First-principles data

Compound  Symmetry  System  Functional  Remark  Theoretical bandgap energy [eV]  experiment
ZnBaGe  P-6m2  -  HSE06  -  0.00  -
InCaSiH  P3m1  lattice parameters set to CaInGeH values  optB88-vdW  -  0.49  -
zirconium trisulphide (ZrS3)  P21/m  -  LDA  -  0.84  band gap 2.0 eV (roughly, at an unstated temperature)
dizirconium silicide (Zr2Si)  I4/mcm  -1.6% (001) biaxial strain  HSE06  -  0.00  unstrained Zr2Si (tetragonal, I4/mcm): band gap 0 eV (metallic, no gap)
GaAl3N4  R3m  at 12 GPa  evGW0@PBEsol  -  4.27  Al0.75Ga0.25N (alloy, wurtzite, P63mc): band gap 5.25 eV (film, 300 K, deep-UV photoluminescence)
chalcopyrite zinc germanium diphosphide  -  -  HSE06  -  1.91  band gap 2.2 eV (chalcopyrite, 0 K, direct)
AuCa2O2Br  R-3m  -3% (0001) biaxial strain  DD-RSH-CAM  -  4.85  -
BiYO2I2  P4mm  +1% (001) biaxial strain  HSE06+D3(BJ)  -  2.70  -
Ca2LiPSe  P4/mmm  -4.5% (001) biaxial strain  evGW0@r²SCAN  -  2.83  -
BaCdF4  Cmcm  on the lattice of BaMgF4  MS-B86bl  -  4.23  -
LuSb2O4Cl  P4/mmm  +2.4% equibiaxial strain in (100), other strain components zero  LDA  -  0.78  -
Co2BaF6  P-31m  uniaxial strain ∥ [11-20]: +1.6%  PBEsol  -  0.32  -
ZnSr  Cmcm  lattice parameters set to SrAl values  HSE06  -  0.00  -
Li3Na3TePo2  Imm2  -  LC-ωPBE  -  6.70  -
Al4TeSeS2  R3m  at 1 GPa  GW (G0W0 from r²SCAN)  -  1.53  -
marcasite-type ruthenium dinitride  -  -  PBEsol+SOC  -  0.00  -
BiInSe  P21/m  -  HSE06+D3(BJ)  -  1.27  -
Co3Ni2Pt  P4/mmm  -  HSE06  doubtful: it relaxed to a cell whose proportions differ from the given one's by over 8%  0.00  -
Si2Ge3C  Imm2  at 5 GPa  HSE06  doubtful  0.23  -
MoTaS3Te  P3m1  +1% (0001) biaxial strain  rVV10  -  0.00  -
CuNiIn2  P4/mmm  lattice parameters set to Mg2NiCu values  HSE06  -  0.00  -
Ga4SrO7  C2/c  uniaxial strain ∥ [001]: +1.6%  LDA  -  2.52  -
dizinc stannate (Zn2SnO4)  Cmmm  -  MS2  -  0.91  -
Al4Ga3InLa2  Amm2  uniaxial strain ∥ [001]: -0.8%  PBEsol  -  0.00  -